Calculated properties

formula  space group  method  result  measured
CoC₆H₂O₄N₂·4H₂O  C2/c, #15  DFT-HSE06  calculated minimum vertical gap between the valence and conduction bands 3.45 eV  -
LiCdSb  P6₃mc, #186  DFT-HSE06  calculated minimum vertical gap between the valence and conduction bands 0.66 eV  -
ordered Ba₀.₅Sr₀.₅O  R3̄m, #166  DFT-HSE06  calculated minimum vertical gap between the valence and conduction bands 4.00 eV; calculated SOC-corrected band gap 3.94 eV  -
rock salt calcium oxide  -  DFT-HSE06  calculated minimum vertical gap between the valence and conduction bands 5.73 eV; density 3.37 g/cm^3; decomposition energy (negative if stable) -919 meV per atom  smallest direct gap 6.88 eV (NaCl structure, 2 K, at X), density 3.32 g/cm³ (theoretical density)
CuGa₂AsTe₂  I4̄m2, #119  DFT-HSE06  calculated minimum vertical gap between the valence and conduction bands 0.87 eV  -
Cu₂BeGeS₄  I4̄, #82  DFT-HSE06  calculated minimum vertical gap between the valence and conduction bands 2.33 eV; calculated SOC-corrected band gap 2.19 eV  -
ZnIn₂SiN₄  I4̄2m, #121  DFT-HSE06  calculated minimum vertical gap between the valence and conduction bands 2.29 eV; calculated SOC-corrected band gap 2.11 eV  -
AgCd₂AlTe₄  I4̄2m, #121  DFT-HSE06  calculated minimum vertical gap between the valence and conduction bands 1.83 eV; calculated SOC-corrected band gap 1.58 eV  -
Cr5O12  Pbcn  DFT-HSE06  calculated minimum vertical gap between the valence and conduction bands 3.27 eV; density 3.66 g/cm^3; decomposition energy (negative if stable) 103 meV per atom  -
Ca₃BiP  Pm3̄m, #221  DFT-HSE06  calculated minimum vertical gap between the valence and conduction bands 0.62 eV  -
CuMgInTe₃  Cm, #8  DFT-HSE06  calculated minimum vertical gap between the valence and conduction bands 1.36 eV  -
Sr2CaF6  I4/mmm  DFT-HSE06  calculated minimum vertical gap between the valence and conduction bands 9.19 eV  -
tetragonal urea (CH₄ON₂)  -  DFT-HSE06  calculated minimum vertical gap between the valence and conduction bands 6.65 eV  optical gap 6.18 eV (optical data)
MnTe  F-43m  r2SCANh  calculated minimum vertical gap between the valence and conduction bands 2.84 eV; calculated SOC-corrected band gap 2.68 eV; density 4.74 g/cm^3; decomposition energy (negative if stable) -192 meV per atom  MnTe (hexagonal, P63/mmc): density 6 g/cm³ (298 K); MnTe (zincblende, F-43m): band gap 3.2 eV (film, metastable, MBE-grown)
Cs₄SiS₄  P4₂/nmc, #137  DFT-HSE06  calculated minimum vertical gap between the valence and conduction bands 3.72 eV  -
lithium strontium phosphate  P6₁, #169  DFT-HSE06  calculated minimum vertical gap between the valence and conduction bands 7.13 eV  -